CuHfF2 (space group No. 13) | DFT (r2SCAN) | volume per atom: 12.8 Å³ per atom
GaZr3N5 (space group No. 11), non-spin-polarized | DFT (r2SCAN) | formation energy per atom: -1.50 eV per atom
K2LiIrH6 (space group No. 225) | hybrid DFT (HSE06) | calculated band gap E_g: 3.91 eV
VCr3Ni3 (space group No. 11), non-spin-polarized | DFT (r2SCAN) | formation energy per atom: 0.06 eV per atom
CaFeO3 (space group No. 62) | DFT (r2SCAN) | bulk modulus B: 176 GPa
Ca5GeP2 (space group No. 119) | DFT (r2SCAN) | formation energy per atom: -0.98 eV per atom
BiNi2TiO6 (space group No. 146) | r2SCAN+U+rVV10 | ρ: 6.97 g/cc | ΔE vs. competing phases: 88 meV atom⁻¹
Cr5C2Se (space group No. 4) | DFT (r2SCAN) | ρ: 5.87 g/cc | ΔE vs. competing phases: 82 meV atom⁻¹ | cohesive energy: 4.50 eV per atom | electronic DOS g(E_F): 0.26 per eV per atom
Ni2P2O7 (space group C2/c) | r2SCAN+U | volume per atom: 11.0 Å³ per atom; vs experimental value: Ni2P2O7 (P21/c): volume 10.71 Å³/atom (diffraction)
Sc2S3 (space group No. 15) | r2SCAN+rVV10 | volume per atom: 21.0 Å³ per atom
InN (space group No. 194) | DFT (r2SCAN) | net spin moment: 0.00 μB per atom
FePd6Au (space group No. 12), (001) surface | DFT (r2SCAN) | work function φ: 4.95 eV
Li4Mn3Sn2O9 (space group No. 185) | r2SCAN+U | magnetisation with non-collinear order allowed: 0.00 T | resultant moment per magnetic site with spin orientations relaxed: 0.00 μB
ilmenite-type CaPbO3 (space group R-3) | DD-r2SCANH with spin-orbit coupling | calculated band gap E_g: 3.60 eV
MoBO3 (space group No. 167) | DFT (r2SCAN) (remark: not an altermagnet) | spin polarisation of the current along its most favourable direction: 0.00 % | maximum altermagnetic splitting ΔE_max: 0.00 eV | average altermagnetic spin splitting: 0.000 eV
SrLaAlTiO6 (space group F-43m) | hybrid DFT (HSE06) | calculated band gap E_g: 4.53 eV
YAl4N5 (space group P21) | DFT (r2SCAN) | volume per atom: 11.6 Å³ per atom
RhVS3 (space group No. 148) | r2SCAN+rVV10 | highest magnetic moment on any atom: 1.56 μB | saturation magnetization: 0.28 T | absolute DOS spin polarization at E_F: 87 % | energy of the lowest non-ferromagnetic order relative to the ferromagnetic state: 4 meV per magnetic atom
FeP3N6 (space group No. 96) | r2SCAN+rVV10 | formation energy per atom: -0.40 eV per atom
Ti2SeS2 (space group No. 4) | r2SCAN+rVV10 | formation energy per atom: -1.58 eV per atom
α-NbO2 (space group I41/a) | hybrid DFT (HSE06) | volume per atom: 11.6 Å³ per atom; vs experimental value: volume 11.72 Å³/atom (diffraction)
Ti2O3(TeO3) (space group No. 4) | r2SCAN+rVV10 | formation energy per atom: -2.57 eV per atom
GeSbSe4 (space group No. 44) | r2SCAN+rVV10 | ρ: 4.98 g/cc | ΔE vs. competing phases: 24 meV atom⁻¹ | cohesive energy: 3.19 eV per atom
HgV2O6 (space group Pbcn) | r2SCAN+rVV10 | net spin moment: 0.00 μB per atom
AlSi3N5 (space group No. 173) | DFT (r2SCAN) | net spin moment: 0.00 μB per atom
Zn3TeSe2 (space group No. 44), (010) surface | r2SCAN+rVV10 | ionization energy: 5.75 eV
IrI2Br2 (space group I4122) | r2SCAN+rVV10 | volume per atom: 31.2 Å³ per atom
LaNdMn2As2Te2 (space group No. 156) | r2SCAN+rVV10 | bulk modulus B: 33 GPa
SrMn3HfN5 (space group No. 36) | DFT (r2SCAN) | highest magnetic moment on any atom: 3.11 μB | saturation magnetization: 0.00 T | energy of the lowest non-ferromagnetic order relative to the ferromagnetic state: -127 meV per magnetic atom
GeTa2Te6 (space group R-3m) | r2SCAN+rVV10 | volume per atom: 28.2 Å³ per atom
Y8Si (space group No. 12) | DFT (r2SCAN) | volume per atom: 31.3 Å³ per atom
LiAlBPN4 (space group I-4) | DFT (r2SCAN) | calculated smallest direct gap: 4.35 eV